TiSO5 (Pnma), +1.6% biaxial strain in the (001) plane by GGA-PBEsol => volume 14.0 Å³/atom; vs experiment: unstrained TiSO5 (Pnma): volume = 12.95 Å³/atom (298 K, diffraction)